First-principles data

BaTa2O6 (space group P-31m), -0.8% biaxial strain in the (0001) plane; mBJ; theoretical band gap: 5.6 eV; vs experiment: unstrained BaTa2O6 (orthorhombic): band gap = 4.1 eV
Al1 Ga2 In2 Sb5 (space group R3m); AM05; theoretical band gap: 0.0 eV
In3GaBi4S4 (space group P1); BEEF-vdW; theoretical band gap: 0.6 eV
As2 Mg1 Sn2 (space group C2/m); PBEsol; theoretical band gap: 0.0 eV
C2 Si1 Ti1 (space group P-4m2), at 6 GPa; r2SCAN; theoretical band gap: 0.8 eV
Ga1 La1 N1 Pt1 (space group P4/nmm); r2SCAN; theoretical band gap: 0.0 eV
Bi1 O1 S1 (space group I4/mmm); HSE06; theoretical band gap: 1.1 eV
InGa3As4 (space group Pmm2); LDA (remark: doubtful: the gap is so narrow that the bands may be crossed or inverted); theoretical band gap: 0.1 eV; vs experiment: In0.25Ga0.75As (alloy, F-43m): band gap = 1.18 eV (film, strained on GaAs, optical measurement)
Ca2 O7 Zn5 (space group R3m); HSE06; theoretical band gap: 2.5 eV
Ga1 In1 Li2 Se4 (space group I-4); GW (G0W0 from r2SCAN); theoretical band gap: 3.3 eV
Ge1 Hf2 Si1 Ti2 (space group P4mm); rSCAN; theoretical band gap: 0.0 eV
Au2 Pd1 Zn2 (space group R-3m), at 3 GPa; LAK; theoretical band gap: 0.0 eV
Cu3 S2 Tl1 (space group C2/m); HSE06; theoretical band gap: 1.2 eV
C1 Si4 (space group R-3m); HSE06; theoretical band gap: 0.0 eV; vs experiment: Si0.8C0.2 (alloy, amorphous): band gap = 2.0 eV (film, plasma-deposited from SiH4 and C2H4)
Br5 Cl1 Cs2 Zr1 (space group Cm); HSE06; theoretical band gap: 4.0 eV
O4 Rb2 Te1 (space group I-42m); LDA; theoretical band gap: 3.0 eV
K4 Rb4 S3 Se1 (space group Pm); HSE06; theoretical band gap: 3.1 eV
Nb2SnS2Se4 (space group P3m1); HSE06+D3(BJ); theoretical band gap: 0.0 eV
Hf3 N4 (space group C2/m); GLLB-SC; theoretical band gap: 2.3 eV; vs experiment: Hf3 N4 (I-43d): band gap = 2.05 eV (soft X-ray absorption and emission spectroscopy)
Au1 C2 Cu1 V4 (space group P-6m2); r2SCAN; theoretical band gap: 0.0 eV
BaSrMg3O5 (space group Imm2); r2SCANh; theoretical band gap: 3.0 eV
V2S3Se (space group Pm), on the lattice of Mo2S3Se; HSE06+D3(BJ); theoretical band gap: 0.6 eV
Cu1 Te2 Y1 (space group R3m), on the lattice of CuInTe2; HSE06; theoretical band gap: 0.9 eV; vs experiment: unstrained Cu1 Te2 Y1 (low-temperature trigonal, P-3m1): band gap = 0.6 eV (ceramic)
Cd2 Cu1 Ga1 S4 (space group I-4), on the lattice of CuHg2GaS4; PBEsol+U; theoretical band gap: 1.0 eV